DFT results

RbAl3Te5 in Cm by DFT-r2SCAN -> calculated band gap 1.37 eV
ScTe₂Tl in I4/mcm by DFT-HSE06 -> calculated band gap 1.77 eV
potassium tricyanomethanide in Pmmn by DFT-r2SCAN -> calculated band gap 4.12 eV
hexagonal yttrium disilicide by DFT-r2SCAN -> calculated band gap 0.00 eV; vs experimental value: YSi2 (phase not stated): band gap = 0 eV (metallic, no gap)
BaCaCdBiAs in Cmc21 by DFT-HSE06 -> calculated band gap 0.76 eV
tetragonal yttrium fluorosulfide by DFT-HSE06 -> calculated band gap 2.23 eV
LaNi in Cmcm by DFT-r2SCAN -> calculated band gap 0.00 eV; vs experimental value: band gap = 0 eV (a metal, no gap)
MgGa2Se4 in P-3m1 by DFT-HSE06 -> calculated band gap 1.27 eV; vs experimental value: MgGa2Se4 (defect chalcopyrite-like, tetragonal, I-4): band gap = 2.96 eV (powder, 300 K, UV-Vis-NIR diffuse reflectance)
ScAlTe in P4/nmm by DFT-PBEsol -> calculated band gap 0.00 eV
CsF3 in R-3m by DFT-HSE06 -> calculated band gap 4.06 eV
CaH₆MoZr in F-43m, no spin by DFT-r2SCAN -> calculated band gap 1.04 eV
TlSbTe2 in R-3m by DFT-HSE06 -> calculated band gap 0.33 eV
BMg in P6₃/mmc by DFT-r2SCAN -> calculated band gap 0.00 eV
Cu₂H₄KRb in Imm2 by DFT-HSE06 -> calculated band gap 2.31 eV
O₇SbSc₃ in R-3c by DFT-r2SCAN -> calculated band gap 3.44 eV
CaLiSb in Pnma by DFT-HSE06 -> calculated band gap 1.21 eV
tellurium trioxide in R-3c by DD-r2SCANH with spin-orbit coupling -> calculated band gap 3.74 eV; vs experimental value: band gap = 3.25 eV (VF3-type rhombohedral (phase I, beta-TeO3), powder)
Ba₂HfS₄ in I4/mmm, start: r²SCAN by GW (G0W0 from r2SCAN) -> calculated band gap 2.11 eV
MgBeBr4 in C2/m by DFT-HSE06 -> calculated band gap 5.43 eV
scheelite-type LuVO4 in I41/a by DFT-HSE06 -> calculated band gap 4.17 eV; vs experimental value: LuVO4 (I41/amd): band gap = 3.79 eV (normal-incidence reflectance maximum)
F₃SnTl in Cc by r2SCAN+rVV10 -> calculated band gap 3.30 eV
Li₂MgSb₂Zn in I-42d by DFT-HSE06 -> calculated band gap 1.53 eV
H₃IrMg₂ in Cmmm by DFT-r2SCAN -> calculated band gap 0.00 eV
AlNaSe₂ in I-42d by DFT-r2SCAN -> calculated band gap 3.35 eV